In the lab, Nb2SnO6 (C2/c) shows a volume of 12.87 Å³/atom (diffraction). SevenNet-0 (machine-learned potential) predicts that Nb2SnO6 (space group P-3m1) has a volume of 11.9 Å³ per atom.
PBE+D3(BJ) predicts that In3Na5O4 (space group I4/mmm) has a density of states within about 0.4 eV of the Fermi level of 0.364 states/eV per atom.
DFT (r2SCAN) predicts that Ag4CuNiIn2 (space group Pmm2) has a volume of 16.6 Å³ per atom.
hybrid DFT (HSE06) predicts that Li2GeS3 (space group Cc) has a computed band gap of 3.66 eV.
DFT (r2SCAN) predicts that LuScTa2O8 (space group Cm) (ε_[100] = -1%, uniaxial) has an electron effective mass of 0.98 electron masses.
Measurements on unstrained ZnS (zincblende, F-43m) find a band gap of 3.8 eV (direct). hybrid DFT (HSE06) gives zinc-blende ZnS (space group F-43m) (-3.6% biaxial strain in the (001) plane) a computed band gap of 3.49 eV.
HSE06@PBE gives HfZrO4 (space group I41/a) a computed smallest direct gap of 6.278 eV.
DFT-PBEsol predicts that BaPbSn2O6 (space group Amm2) (remark: doubtful) has a hole mass (harmonic mean over directions) of 1.406 m_e.
BLYP gives FeMn2SnO6 (space group R3) (remark: not the ground state) a density of states within about 0.2 eV of the Fermi level of 0.723 states/eV per atom, a spin polarisation near the Fermi level of -65.47 % and a largest spin moment on one atom of 4.409 μB.
PET-OMat-S+D3(BJ) (machine-learned potential) gives Cd4PTe2Br (space group Pmm2) a shear modulus (Hill average) of 10.12 GPa and a Young's modulus (Hill average) of 27.48 GPa.
DFT-PBEsol gives ScBi2FeO6 (space group R3) (+3% (0001) biaxial strain) (remark: doubtful) an electron effective mass of 3.86 electron masses.
DFT-PBEsol gives Hf3VO8 (space group Cmmm) (remark: doubtful) a density of states within about 0.4 eV of the Fermi level of 0.211 states/eV per atom and a spin polarisation near the Fermi level of 99.88 %.
DFT-PBEsol predicts that La2MnScO6 (space group P4/mmm) (at 3 GPa) has a density of states within about 0.2 eV of the Fermi level of 0.190 states/eV per atom and a spin polarisation near the Fermi level of -51.34 %.
DFT-PBEsol predicts that TiSnS4 (space group Imma) ([010]–[001] shear strain: +5.4%) has an energy relative to the unstrained cell of 6.385 meV/atom and a shear stress of 1.764 GPa.
DFT-PBE gives AgAsPCl (space group Pm) (at 1.5 GPa) a volume of 20.6 Å³ per atom.
DFT-PBE gives InAlNSb (space group P3m1) a formation energy of 0.03 eV per atom.
optB88-vdW predicts that CoSe (space group P63/mmc) (at 8 GPa) has a density of states within about 0.2 eV of the Fermi level of 0.893 states/eV per atom and a mean Fermi velocity of 3.202 10⁵ m/s.
PBE+U predicts that RbKV2F8 (space group Pmmn) has a lattice constant a of 7.806 Å, a lattice constant b of 7.809 Å and a lattice constant c of 6.216 Å.
mBJ predicts that Zn4S3Se (space group Pm) (ε_[001] = +0.75%, uniaxial) has a computed smallest direct gap of 3.315 eV.
DFT-PBEsol predicts that Cs4Sb3Br3 (space group Cm) has a formation energy of -1.00 eV per atom.
DFT-PBEsol gives Ag3Cu3Sn2 (space group Pmm2) (+0.75% (001) biaxial strain) a longest distance from Cu to its first shell of neighbours of 3.144 Å and a strain normal to the (001) plane of -1.085 %.
DFT-PBE gives MgFeO3 (space group R-3) (+4.5% (0001) biaxial strain) a density of states within about 0.2 eV of the Fermi level of 0.607 states/eV per atom, a spin polarisation near the Fermi level of -100 %, a largest spin moment on one atom of 1.740 μB, an energy relative to the unstrained cell of 39.99 meV/atom and a mean in-plane stress, positive in tension of 14.27 GPa.
WC gives Fe2Ni (space group I4/mmm) (at 3 GPa) a computed band gap of 0.00 eV.
MACE-MPA-0 (machine-learned potential) predicts that NiW2 (space group Fm-3m) (on the lattice of NiCu2) has an elastic constant C11 of 451.3 GPa, an elastic constant C12 of 348.9 GPa and an elastic constant C44 of -60.78 GPa.
In experiments on Na3Sb (P63/mmc), the band gap is 1.1 eV (hexagonal, n-type photocathode). WC predicts that hexagonal Na3Sb (space group P63/mmc) has a computed smallest direct gap of 0.450 eV.
As measured, KCl (sylvite, Fm-3m) has a formation enthalpy of -436.7 kJ/mol (298 K). DFT-PBE predicts that B2 KCl (space group Pm-3m) has a formation energy of -1.90 eV per atom.
optB88-vdW predicts that MoSn4S10 (space group P-3m1) (remark: doubtful: the average over energy may be far from the value at the Fermi level itself, and can even change the other way) has a density of states within about 0.4 eV of the Fermi level of 0.233 states/eV per atom.
GW (G0W0 from PBE) predicts that AlBN2 (space group Pmmn) has a computed band gap of 4.66 eV.
SevenNet-0 (machine-learned potential) gives SrCl2 (space group Pnnm) (remark: doubtful; without LO-TO splitting) a highest zone-center phonon of 217 cm⁻¹.
PBEsol+D3(BJ) gives AgInCuSn (space group Pm) (at 2 GPa) a density of states within about 0.2 eV of the Fermi level of 0.352 states/eV per atom.
DFT (LDA) predicts that a 2D slab of Hg6Si2O7 (+1.2% uniaxial strain along the shortest lattice vector) has an electron affinity of 2.90 eV.
DFT-PBE gives Pt2Si3 (space group P63/mmc) (ε_[1-100] = -1%, uniaxial) a volume of 16.2 Å³ per atom.